First-principles data

[r2SCAN+U] zircon-type NdCrO4 (remark: 4f moments left out): highest magnetic moment on any atom = 0.75 μB, saturation magnetisation μ_0M_s = 0.00 T, energy gain of the FM state over the most stable alternative spin configuration = -10 meV per magnetic atom [experiment: ordered moment = 0.66 μB (for Cr, at 2 K, by neutron diffraction, on a powder)]
[r2SCAN+U+rVV10] monoclinic Cu(BF4)F in C2/m (remark: the magnetic order is undecided): highest magnetic moment on any atom = 0.80 μB, saturation magnetisation μ_0M_s = 0.13 T, energy gain of the FM state over the most stable alternative spin configuration = 0.0 meV per magnetic atom
[r2SCAN+U] Lu2CuMnO6 in P21/c: highest magnetic moment on any atom = 2.61 μB, saturation magnetisation μ_0M_s = 0.00 T, energy gain of the FM state over the most stable alternative spin configuration = -4 meV per magnetic atom
[r2SCAN+U] rhombohedral Bi2MnHfO6 in R3: highest magnetic moment on any atom = 4.20 μB, saturation magnetisation μ_0M_s = 0.00 T, energy gain of the FM state over the most stable alternative spin configuration = -1 meV per magnetic atom
[r2SCAN+U] trigonal Ni4V2O9 in P-3c1: highest magnetic moment on any atom = 1.66 μB, saturation magnetisation μ_0M_s = 0.00 T, energy gain of the FM state over the most stable alternative spin configuration = -9 meV per magnetic atom
[r2SCAN+U] V5O6 in P-1: highest magnetic moment on any atom = 1.99 μB, saturation magnetisation μ_0M_s = 0.00 T, energy gain of the FM state over the most stable alternative spin configuration = -195 meV per magnetic atom
[r2SCAN+rVV10] orthorhombic ZnCoS2 in Pmc2_1: highest magnetic moment on any atom = 2.25 μB, saturation magnetisation μ_0M_s = 0.00 T, energy gain of the FM state over the most stable alternative spin configuration = -118 meV per magnetic atom
[DFT (r2SCAN)] tetragonal VAg4Au4 in I4/mmm: highest magnetic moment on any atom = 2.57 μB, saturation magnetisation μ_0M_s = 0.00 T, magnitude of the spin polarisation of the Fermi-level density of states = 0.00 %, energy gain of the FM state over the most stable alternative spin configuration = -38 meV per magnetic atom
[DFT (r2SCAN)] Fe5B2Bi in I4/mcm: highest magnetic moment on any atom = 2.52 μB, saturation magnetisation μ_0M_s = 0.00 T, magnitude of the spin polarisation of the Fermi-level density of states = 0.00 %, energy gain of the FM state over the most stable alternative spin configuration = -10 meV per magnetic atom
[hybrid DFT (HSE06)] hexagonal Ba2SrIr2O9 in P6_3/mmc (remark: the magnetic order is undecided): highest magnetic moment on any atom = 1.04 μB, saturation magnetisation μ_0M_s = 0.00 T, energy gain of the FM state over the most stable alternative spin configuration = -35 meV per magnetic atom
[DFT (r2SCAN)] cubic BaSrCrMoO6 in F-43m: highest magnetic moment on any atom = 2.23 μB, saturation magnetisation μ_0M_s = 0.19 T, magnitude of the spin polarisation of the Fermi-level density of states = 100 %, energy gain of the FM state over the most stable alternative spin configuration = 136 meV per magnetic atom
[DFT (r2SCAN)] LiTiS2 in R-3m (remark: the magnetic order is undecided): highest magnetic moment on any atom = 0.77 μB, saturation magnetisation μ_0M_s = 0.18 T, magnitude of the spin polarisation of the Fermi-level density of states = 69 %, energy gain of the FM state over the most stable alternative spin configuration = 3.9 meV per magnetic atom
[r2SCAN+rVV10] Zn2CoS3 in I-4m2: highest magnetic moment on any atom = 2.25 μB, saturation magnetisation μ_0M_s = 0.00 T, energy gain of the FM state over the most stable alternative spin configuration = -128 meV per magnetic atom
[r2SCAN+rVV10] tetragonal MnGa2GeN4 in I-42m: highest magnetic moment on any atom = 3.87 μB, saturation magnetisation μ_0M_s = 0.00 T, energy gain of the FM state over the most stable alternative spin configuration = -20 meV per magnetic atom
[DFT (r2SCAN)] trigonal Ba3Sc2IrO9 in P-3m1 (remark: the magnetic order is undecided): highest magnetic moment on any atom = 1.09 μB, saturation magnetisation μ_0M_s = 0.00 T
[LAK] tetragonal K2LiVSi2 in P-4m2 (remark: the magnetic order is undecided): highest magnetic moment on any atom = 1.19 μB, saturation magnetisation μ_0M_s = 0.00 T, magnitude of the spin polarisation of the Fermi-level density of states = 0.00 %, energy gain of the FM state over the most stable alternative spin configuration = -5 meV per magnetic atom